Simulation summary

When the (001) surface of ferberite (iron tungstate) (P2/c) (9.8 Å slab) is calculated with r2SCAN, the mean NN distance is 1.842 Å, the slab thickness between the outermost nuclei is 10.05 Å and the shortest nearest-neighbor distance is 1.714 Å.
We ran PBEsol on a neutral O vacancy in Ba3SiO (Imma) (periodic cell with 30 atoms) (remark: doubtful: the moment doesn't fit the electron count, so bands are partly filled on this k-mesh) and found that its calculated highest occupied to lowest unoccupied eigenvalue gap is 0.000 eV.
We ran r2SCAN on the (11-20) surface of ZrNbAlC (P-3m1) (8.0 Å film) and found that its D(E) averaged from about 0.2 eV below to about 0.2 eV above E_F is 0.604 states/eV per atom.
When β-CuCNS (R3m) is calculated with HSE06, the calculated widest band gap in the vicinity of the Fermi level is 3.526 eV and the calculated highest occupied to lowest unoccupied eigenvalue gap is 3.526 eV. As measured, it has a band gap of 3.6 eV (beta, hexagonal (rhombohedral), powder, UV-visible absorption).
When K2NiCl4 (I4/mmm) is calculated with HSE06, the calculated energy gap is 3.09 eV.
When Al8PAs3Sb4 (R3m) is calculated with r2SCAN, the E_f is -0.40 eV atom⁻¹.
When an Al2AsSb(11-20) slab (P3m1) (4.2 Å slab) is calculated with LDA, the calculated energy gap is 1.66 eV.
We ran LDA on Cu2HgSiSe2Te2 (Aem2) and found that its strong optical absorption onset E_onset at 10 μm⁻¹ is 1.231 eV, its reflectance (589 nm) is 34.65 %, its refractive index at a wavelength of 589 nm is 3.066, its imaginary refractive index (589 nm) is 1.494, its refractive index at a wavelength of 193 nm is 1.659 and its imaginary refractive index (193 nm) is 2.149.
We ran HSE06 on RbK5As2 (P3m1) and found that its calculated widest band gap in the vicinity of the Fermi level is 0.625 eV and its calculated highest occupied to lowest unoccupied eigenvalue gap is 0.625 eV.
When a VAu(010) slab (P2_1/m) (4.1 Å slab) is calculated with HSEsol+SOC (remark: doubtful), the electron work function is 4.43 eV.
When Co12NiPd3 (P-6m2) is calculated with r2SCAN, the net magnetic moment μ is 1.45 μB per atom.
When a neutral Be-on-Li antisite in LiBeAs (P6_3mc) (relative to the pure elements, supercell of 72 atoms) is calculated with LDA (remark: doubtful: it includes the strain energy of another functional's geometry), the formation energy E_f is 3.07 eV.
We ran EAM (force field) on Fe3Ni5 (R3m) and found that its mean atomic volume is 10.8 A^3/atom.
When a Ca2LaCu4Ga2(001) slab (C2/m) (16.1 Å slab) is calculated with r2SCAN, the mean NN distance is 2.648 Å, the slab thickness between the outermost nuclei is 14.55 Å and the shortest nearest-neighbor distance is 2.420 Å.
When Mo substituting for Nb in HfNb2C3 (P-3m1) (site fraction 1/8) is calculated with r2SCAN, the substitution energy E_sub is 1.53 eV.
When Ba2Sr4MgIn (P4mm) is calculated with HSE06, the D(E) averaged from about 0.4 eV below to about 0.4 eV above E_F is 0.845 states/eV per atom.